{"formula": "Hg3SnSe3Te", "sg": "P4mm", "xc": "rev-vdW-DF2", "volumetric mass density [g cm⁻³]": 8.716, "average distance from each atom to its closest neighbor [Å]": 2.849, "unit cell dimension a [Å]": 4.171, "c lattice constant [Å]": 11.88, "⟨d_NN⟩ (Hg site, 3-fold coordination) [Å]": 2.917}
{"formula": "Chevrel-phase Mo6NaSe8", "case": "(0001)-plane biaxial strain: +1.2%", "xc": "PET-MAD-S 1.6 (machine-learned potential)", "strain energy [meV atom⁻¹]": 1.072, "average in-plane normal stress (+ tensile, − compressive) [GPa]": 0.664}
{"formula": "SnGeO4", "sg": "Cmmm", "case": "(001)-plane biaxial strain: +1%", "xc": "PBEsol+D3(BJ)", "strain energy [meV atom⁻¹]": 2.130, "average in-plane normal stress (+ tensile, − compressive) [GPa]": 2.994}
{"formula": "barium cadmium fluoride (BaCdF4)", "sg": "P4/mmm", "xc": "DFT (PBE)", "direction-averaged optical dielectric constant": 2.594, "n_avg (long-wavelength limit, mean over directions)": 1.611, "signed birefringence (n_ε − n_ω)": 0.003}
{"formula": "super-tetragonal bismuth ferrite", "case": "(001)-plane biaxial strain: +0.8%", "xc": "LDA+U", "direction-averaged hole mass m_h (harmonic mean) [mₑ]": 1.986, "maximum spin magnetic moment on a single atom [μ_B]": 3.981, "expt.": "BiFeO3 (R3c): ordered moment = 3.9 μB (for Fe, give or take 0.2, including the spin that spreads onto neighbouring oxygen, at 5 K, by inelastic neutron scattering, on a single crystal)"}
{"formula": "Zr4C3N", "sg": "R-3m", "case": "(0001)-plane biaxial strain: -1.5%", "xc": "PET-OMAD-S (machine-learned potential)", "volume [Å3/atom]": 12}
{"formula": "lead cadmium bromide (PbCdBr4)", "sg": "P2/m", "xc": "rev-vdW-DF2", "direction-averaged hole mass m_h (harmonic mean) [mₑ]": 1.179, "shear modulus (VRH average) [GPa]": 8.15, "aggregate Young's modulus Y (VRH) [GPa]": 21.13, "ν_VRH": 0.296}
{"formula": "intermetallic CaPb3", "sg": "Pm-3m", "xc": "DFT (PBE)", "direction-averaged Drude plasma frequency [eV]": 4.576, "directionally averaged resistivity–mean free path product [10⁻¹⁶ Ω m²]": 20.67}